Calculated properties

| Crystal | Space group | Case | Functional | Remark | Highest-frequency Γ mode without LO–TO splitting [1/cm] | measured |
|---|---|---|---|---|---|---|
| BiSbSe2Te | P2_1/m, No. 11 | under 3 GPa | HSE06+D3(BJ) | without LO-TO splitting | 204 | BiSbSe2Te (alloy, R-3m) at ambient pressure: highest zone-centre phonon 186.6 cm⁻¹ (5 K, Raman) |
| Cu3AuN (copper gold nitride) | Pm-3m, No. 221 | - | optB88-vdW | without LO-TO splitting | 524 | - |
| Cd2HfO4 (cadmium hafnium oxide) | C2/m, No. 12 | ε_biax = +0.75% in the (001) plane | PBEsol | without LO-TO splitting | 664 | - |
| CuGaSeTe | I212121 | +2.4% biaxial strain in the (100) plane | PET-OMat-S+D3(BJ) (machine-learned potential) | without LO-TO splitting | 219 | - |
| intermetallic Fe3MgSn2 | P6/mmm, No. 191 | - | HSE12s | doubtful; without LO-TO splitting | 276 | - |
| Ga2Al5As5Bi2 | R3m, No. 160 | - | r2SCAN | without LO-TO splitting | 369 | - |
| L10 PdCu | - | - | HSE06 | without LO-TO splitting | 209 | - |
| MgY2GeN4 | I-42m | - | vdW-DF-cx | without LO-TO splitting | 631 | - |
| Sr2SeH2 | I4/mmm, No. 139 | - | r2SCAN | without LO-TO splitting | 959 | - |
| NaCl-type indium phosphide | - | ε_biax = -1% in the (110) plane | PBEsol | without LO-TO splitting | 195 | unstrained InP (zinc blende, F-43m): highest zone-centre phonon 305 cm⁻¹ (single crystal, 300 K, Raman scattering) |
| intermetallic NaMgBi | R-3m, No. 166 | - | PBEsol | without LO-TO splitting | 231 | - |
| LuAgO | P4/nmm | - | r2SCAN | without LO-TO splitting | 576 | - |